{"compound": "Pt2ZnGa", "space_group": "P4/mmm", "system": "(212) surface", "method": "r²SCAN+rVV10", "surface energy γ [J/m^2]": 1.5}
{"compound": "CdNi2TeO6", "space_group": "R3", "method": "r²SCAN+U, for one domain at 0 K", "absolute c-axis piezoelectric strain coefficient d33 [pC/N]": 2.6}
{"compound": "LaNiIn4", "space_group": "Cmcm", "measured": "volume = 22.78 Å³/atom (diffraction)", "method": "r²SCAN", "V/N [A^3/atom]": 23}
{"compound": "VNiP", "space_group": "Pnma", "system": "(013) surface", "method": "r²SCAN", "surface energy γ [J/m^2]": 2.0}
{"compound": "Cs2PdAs2", "space_group": "Cmcm", "method": "r²SCAN", "κph,a (300 K, r2SCAN BTE) [W m-1 K-1]": 0.54, "κph(300 K) parallel to b from the Peierls–Boltzmann equation at the r²SCAN level [W m-1 K-1]": 0.39, "lattice thermal conductivity along the c axis at room temperature (BTE, r2SCAN) [W m-1 K-1]": 0.85, "κ-weighted median phonon MFP (r2SCAN, BTE, 300 K) [nm]": 7.2, "isotopically pure average lattice thermal conductivity at room temperature (r2SCAN, BTE) [W m-1 K-1]": 0.60, "Γ_4ph/Γ_total of heat-carrying phonons at room temperature (r2SCAN, BTE) [%]": 18.7}
{"compound": "Mg5Rh6Ge", "space_group": "Immm", "system": "(001) surface", "method": "r²SCAN", "work function [eV]": 4.2}
{"compound": "SmNi2Ge2", "space_group": "I4/mmm", "method": "r²SCAN", "density ρ [g/cm³]": 8.41, "signed distance to the hull of all other phases (positive above) [meV/atom]": -46, "DOS at the Fermi level [per eV per atom]": 0.63}
{"compound": "Sc5SiSe5", "space_group": "C2/m", "method": "r²SCAN", "E_f [eV per atom]": -1.8}
{"compound": "Sr2Zn3Ge", "space_group": "Pmm2", "method": "G0W0@r²SCAN", "hot-electron lifetime at 2 eV (G0W0) [fs]": 3.6, "hot-electron inelastic mean free path at 2 eV calculated with G0W0 [nm]": 2.1, "hot-electron inelastic mean free path at 5 eV calculated with G0W0 [nm]": 1.0, "G0W0 hole lifetime at 2 eV [fs]": 2.1, "G0W0 hole inelastic mean free path at 2 eV [nm]": 1.1}
{"compound": "Fe5Co2", "space_group": "R-3m", "method": "r²SCAN", "second-highest principal plasma energy divided by the highest": 1, "flat-surface absorptance averaged over the solar spectrum [%]": 38, "T_vis (daylight, 10 nm thick film) [%]": 24, "−Re(ε)/Im(ε) at a wavelength of 633 nm": 0.09, "633 nm reflectivity [%]": 54, "reflectance contrast between polarisations at 633 nm [points]": 3}
{"compound": "SrNiIn4", "space_group": "Cmcm", "method": "r²SCAN", "magnetic moment [μB per atom]": 0.0}
{"compound": "LiMgBN2", "space_group": "I-4m2", "method": "HSE06", "κL along a at room temperature (HSE06, BTE) [W m-1 K-1]": 34.94, "κph,b (300 K, HSE06 BTE) [W m-1 K-1]": 34.94, "c-axis κl at room temperature obtained by solving the BTE at the HSE06 level [W m-1 K-1]": 28.78, "phonon mean free path at which the normalized cumulative κL reaches 0.5 (BTE with HSE06, T = 300 K) [nm]": 83.7, "average isotopically pure lattice thermal conductivity at room temperature (BTE, HSE06) [W m-1 K-1]": 33.83, "τ_4ph⁻¹/τ_tot⁻¹ for heat-carrying phonons at room temperature (HSE06, Boltzmann equation) [%]": 11.1}
{"compound": "ZnGa2GeN4", "space_group": "I-42m", "method": "Boltzmann equation in r²SCAN", "ratio of coherence conductivity κc to total lattice thermal conductivity κL at room temperature (BTE with the r2SCAN functional) [%]": 0.22, "ratio of maximum to minimum directional lattice thermal conductivity at room temperature from the Boltzmann transport equation with the r2SCAN functional": 1.05, "lowest principal lattice thermal conductivity at room temperature from the phonon Boltzmann equation with r2SCAN force constants [W m-1 K-1]": 84.70, "r2SCAN average phonon linewidth-to-frequency ratio at room temperature [%]": 0.4, "average lattice thermal conductivity at room temperature (r2SCAN) [W m-1 K-1]": 86.0}
{"compound": "Sr3VO6", "space_group": "Cmc21", "method": "r²SCAN", "piezoelectric charge coefficient d33 along the direction of its maximum [pC/N]": 3.5, "largest e33 over all crystal orientations [C/m2]": 0.36, "maximum e31,f [C/m2]": 0.22, "hydrostatic charge constant (dh) [pC/N]": 4.55, "lowest eigenvalue of the piezoelectric strain tensor d_3jk (field along polar axis 3) [pC/N]": -0.4, "maximum shear piezoelectric coefficient [pC/N]": 4.6}
{"compound": "CdCoP2O7", "space_group": "C2", "method": "r²SCAN+U", "E_f [eV per atom]": -2.2}
{"compound": "Nb5N6", "space_group": "P63/mcm", "method": "r²SCAN", "bulk modulus B [GPa]": 288}
{"compound": "Ca2ZnSe3", "space_group": "Cc", "method": "r²SCAN+rVV10", "shear modulus of elasticity [GPa]": 25, "E-modulus [GPa]": 61}
{"compound": "Ag2MgSiSe4", "space_group": "I-42m", "method": "HSE06", "theoretical lowest direct bandgap [eV]": 1.86}
{"compound": "CaPbGeO5", "space_group": "C2/c", "method": "r²SCAN", "theoretical band gap [eV]": 2.0}
{"compound": "SnGeO4", "space_group": "Cmmm", "system": "(010) surface", "method": "r²SCAN", "surface energy γ [J/m^2]": 1.3}
{"compound": "Ga6As", "space_group": "R-3m", "system": "temperature: 300", "method": "Boltzmann equation in r²SCAN", "average phonon broadening relative to mode frequency at room temperature from the BTE with the r2SCAN functional [%]": 3.34, "ratio of coherence conductivity κc to total lattice thermal conductivity κL at room temperature (BTE with the r2SCAN functional) [%]": 5.81}
{"compound": "X2 phase yttrium orthosilicate", "measured": "optical gap = 6.69 eV (8 K)", "method": "an optimally tuned hybrid with spin-orbit coupling", "theoretical band gap [eV]": 7.7}
{"compound": "YPt2Ge", "space_group": "Pnma", "method": "r²SCAN", "density ρ [g/cm³]": 12.56, "signed distance to the hull of all other phases (positive above) [meV/atom]": -18, "cohesive energy per atom [eV per atom]": 5.93, "DOS at the Fermi level [per eV per atom]": 0.32}
{"compound": "smithsonite (ZnCO3)", "space_group": "R-3c", "measured": "formation enthalpy = -194.2 kcal/mol (298 K)", "method": "r²SCAN", "E_f [eV per atom]": -1.6}